Computed values

DFT-PBEsol run on AlGaPAs (No. 24) finished: V/N = 22 Å³/atom
DFT-PBE run on platinum diselenide, sheet finished: E_vac − E_CBM = 4.4 eV
DFT-PBE run on SnSi3O8 (R3m) (remark: doubtful: it includes the strain energy of another functional's geometry) finished: formation energy per atom = -2.3 eV atom⁻¹
DFT-PBE run on ordered Mo₀.₅W₀.₅N (No. 156), +1% biaxial strain in the (10-10) plane finished: DOS near EF (about ±0.4 eV) = 0.477 states/eV per atom, energy relative to the unstrained structure = 4.717 meV/atom, average in-plane stress (tensile positive) = 7.377 GPa
DFT (LDA) run on SnCdSSe, sheet, -1.6% biaxial strain in its plane (remark: doubtful) finished: work function φ = 4.2 eV
DFT-PBEsol run on NaPb₅ (No. 113) finished: V/N = 32 Å³/atom
r2SCAN+rVV10 run on PbSnSe3, sheet, +2.4% uniaxial strain in its plane, at right angles to a shortest lattice vector, other dimensions held finished: theoretical band gap = 0.0 eV
PET-OMat-S (machine-learned potential) run on InGaAsSb (R3m), +2% biaxial strain in the (0001) plane finished: V/N = 31 Å³/atom
DFT-PBEsol run on LaScAl2O6 (P-3m1) finished: harmonic mean of the directional hole effective masses = 1.647 m₀
DFT (r2SCAN) run on AuAlTe₂ (No. 164) (remark: without LO-TO splitting) finished: highest optical phonon frequency at Γ = 236 cm^-1
DFT (r2SCAN) run on ordered AlP₀.₈As₀.₂ (No. 44), -1% uniaxial strain along [100] finished: V/N = 21 Å³/atom
PBE+D3(BJ) run on MgCdCl4, sheet finished: theoretical band gap = 4.5 eV
DFT-PBE run on tungsten trioxide (No. 221), -0.75% biaxial strain in the (110) plane finished: theoretical lowest direct band-gap energy E_dir = 1.659 eV [expt.: unstrained WO3 (P21/c): smallest direct gap = 3.5 eV (direct optical gap, photoelectrochemical)]
DFT-PBEsol run on Ni2Pd (P-6m2) finished: formation energy per atom = 0.1 eV atom⁻¹
DFT-PBEsol run on Y₂ScAlN₄ (No. 10) (remark: without LO-TO splitting) finished: highest optical phonon frequency at Γ = 638 cm^-1
DFT-PBEsol run on corundum vanadium sesquioxide, +1.5% shear strain between [11-20] and [1-100] (remark: doubtful) finished: DOS near EF (about ±0.2 eV) = 0.307 states/eV per atom, spin polarisation of the electronic states near the Fermi level = 19.77 %
vdW-DF2 run on trigonal tellurium (No. 154), -2.25% biaxial strain in the (0001) plane (remark: doubtful: it relaxed to a cell whose proportions differ from the given one's by over 8%) finished: energy relative to the unstrained structure = 3.543 meV/atom, average in-plane stress (tensile positive) = -0.599 GPa
PET-OMAD-S (machine-learned potential) run on CsCl-type LaHg finished: V/N = 28 Å³/atom [expt.: volume = 28.25 Å³/atom (diffraction)]
PET-OMat-S (machine-learned potential) run on beta-GaAlO₃, -3% biaxial strain in the (001) plane finished: energy relative to the unstrained structure = 21.77 meV/atom, average in-plane stress (tensile positive) = -11.22 GPa
PET-MAD-S 1.6 (machine-learned potential) run on TaNbCN (No. 156), -2.4% biaxial strain in the (10-10) plane finished: V/N = 13 Å³/atom
SCAN run on fcc ruthenium finished: bulk modulus = 338 GPa [expt.: Ru (hcp, P63/mmc): bulk modulus = 320.8 GPa]
GW (G0W0@PBE) run on YAl3N4 (Pm-3m), on the lattice of ScAl3N4 finished: theoretical band gap = 2.7 eV
MACE-MPA-0 (machine-learned potential) run on rock-salt sodium fluoride (No. 225), +1% biaxial strain in the (001) plane finished: energy relative to the unstrained structure = 0.694 meV/atom, average in-plane stress (tensile positive) = 0.819 GPa
rev-vdW-DF2 run on SnGeSeTe, sheet finished: theoretical band gap = 0.5 eV
revPBE+D3(BJ) run on germanium disulfide, sheet finished: ionization potential (IP) = 5.3 eV
PBEsol0 run on In3GaSbAs3 (Pmm2), +2% biaxial strain in the (001) plane finished: theoretical lowest direct band-gap energy E_dir = 0.689 eV
DFT-PBE run on titanium dioxide (No. 62), +0.75% shear strain between [100] and [010] finished: average electron effective mass = 2.03 m₀ [expt.: unstrained TiO2 (anatase, I41/amd): electron mass = 1 m_e (single crystal)]
DFT (r2SCAN) run on CaAgGe (No. 189) finished: formation energy per atom = -0.4 eV atom⁻¹
HSEsol run on Cu2O (Pn-3m), +1.2% biaxial strain in the (111) plane finished: theoretical lowest direct band-gap energy E_dir = 2.019 eV [expt.: unstrained Cu2O (Pn-3m): band gap = 2.2 eV (0 K)]
DFT-PBEsol run on WCoNi₂ (No. 216), on the lattice of FeCoNi2 finished: mean distance to the closest neighbouring atom = 2.410 Å, average distance from the W site to its 8 nearest neighbors = 2.410 Å
DFT (r2SCAN) run on MnFeV₂O₆ (No. 146) finished: net magnetization = 1.3 μ_B/atom
SevenNet-l3i5 (machine-learned potential) run on Zn₄TeO₇ (No. 216) finished: lowest q = 0 optical phonon frequency ν_opt (minus sign if imaginary) = 40.53 cm^-1